1. InNiCu2 in F-43m: GGA-PBE (remark: without LO-TO splitting) highest-frequency Γ mode without LO–TO splitting 202 cm-1
2. Zn2NaGe2 in I4/mmm, under uniaxial strain of +2% in the [001] direction, other dimensions fixed: MACE-MPA-0 (machine-learned potential) (remark: without LO-TO splitting) highest-frequency Γ mode without LO–TO splitting 213 cm-1
3. HgPbSeTe in Pmm2: PET-OMat-S (machine-learned potential) (remark: without LO-TO splitting) highest-frequency Γ mode without LO–TO splitting 125 cm-1
4. CdMgLi2 in Fm-3m: GGA-PBEsol (remark: without LO-TO splitting) highest-frequency Γ mode without LO–TO splitting 381 cm-1
5. WSn3O8 in P2: CHGNet 0.3.0 (machine-learned potential) (remark: without LO-TO splitting) highest-frequency Γ mode without LO–TO splitting 487 cm-1
6. NiCoF4 in P2_1/c: SevenNet-l3i5 (machine-learned potential) (remark: without LO-TO splitting) highest-frequency Γ mode without LO–TO splitting 489 cm-1
7. BiBa2SbO6 in R-3, (10-10) plane strained biaxially by +1.6%: GGA-PBEsol (remark: without LO-TO splitting) highest-frequency Γ mode without LO–TO splitting 644 cm-1
8. Al3TaTi2 in P4/mmm: SevenNet-l3i5 (machine-learned potential) (remark: without LO-TO splitting) highest-frequency Γ mode without LO–TO splitting 305 cm-1
9. SnSi7C4Ge4 in P3m1: GFN1-xTB (tight binding) (remark: without LO-TO splitting) highest-frequency Γ mode without LO–TO splitting 693 cm-1
10. CsCl-type CsI in Pm-3m, (110) plane strained biaxially by -3.6%: GGA-PBEsol (remark: without LO-TO splitting) highest-frequency Γ mode without LO–TO splitting 80 cm-1 [lab value: unstrained CsI (Pm-3m): highest zone-centre phonon = 63.7 cm⁻¹ (give or take 1.7)]
11. WPb2O5 in Pnma: PET-OMat-S (machine-learned potential) (remark: without LO-TO splitting) highest-frequency Γ mode without LO–TO splitting 835 cm-1 [lab value: WPb2O5 (C2/m): highest zone-centre phonon = 923 cm⁻¹ (powder, Raman and infrared spectroscopy)]
12. Li2MgSiO4 in P-3m1: rigid-ion Morse (force field) (remark: without LO-TO splitting) highest-frequency Γ mode without LO–TO splitting 1453 cm-1
13. zinc-blende InP in F-43m, (001) plane strained biaxially by -1%: Vashishta (force field) (remark: without LO-TO splitting) highest-frequency Γ mode without LO–TO splitting 328 cm-1 [lab value: unstrained InP (zinc blende (B3), F-43m): highest zone-centre phonon = 306.9 cm⁻¹ (confocal micro-Raman)]
14. AlCoBi2O6 in R3: MACE-MPA-0 (machine-learned potential) (remark: without LO-TO splitting) highest-frequency Γ mode without LO–TO splitting 555 cm-1
15. AuAlSe2 in P-3m1: MACE-MPA-0 (machine-learned potential) (remark: without LO-TO splitting) highest-frequency Γ mode without LO–TO splitting 265 cm-1
16. BiLiSe3 in R-3c: MACE-MPA-0 (machine-learned potential) (remark: doubtful: it relaxed to a cell whose proportions differ from the given one's by over 8%; without LO-TO splitting) highest-frequency Γ mode without LO–TO splitting 368 cm-1
17. AlScN2 in P4/mmm: LAK (remark: without LO-TO splitting) highest-frequency Γ mode without LO–TO splitting 666 cm-1
18. KYBiTaO6 in P4mm: PET-OMat-S (machine-learned potential) (remark: without LO-TO splitting) highest-frequency Γ mode without LO–TO splitting 756 cm-1
19. vacancy-ordered double perovskite Cs2SnCl6 in Fm-3m: GGA-PBE (remark: without LO-TO splitting) highest-frequency Γ mode without LO–TO splitting 281 cm-1 [lab value: highest zone-centre phonon = 308 cm⁻¹ (vacancy-ordered double perovskite, powder, Raman spectroscopy)]
20. YAlO3 in R-3c: GGA-PBEsol (remark: without LO-TO splitting) highest-frequency Γ mode without LO–TO splitting 761 cm-1
21. vacancy-ordered double perovskite TiCs2Cl6, at a pressure of 4.5 GPa: GGA-PBE (remark: without LO-TO splitting) highest-frequency Γ mode without LO–TO splitting 333 cm-1
22. ZrHf2S6 in Immm: MACE-MPA-0 (machine-learned potential) (remark: without LO-TO splitting) highest-frequency Γ mode without LO–TO splitting 267 cm-1
23. AgIn in P4/mmm, +2.4% biaxial strain in the (001) plane: GGA-PBE (remark: without LO-TO splitting) highest-frequency Γ mode without LO–TO splitting 121 cm-1
24. WSeTe, 2D sheet, strained -0.5% along both in-plane axes: Stillinger-Weber (force field) (remark: without LO-TO splitting) highest-frequency Γ mode without LO–TO splitting 343 cm-1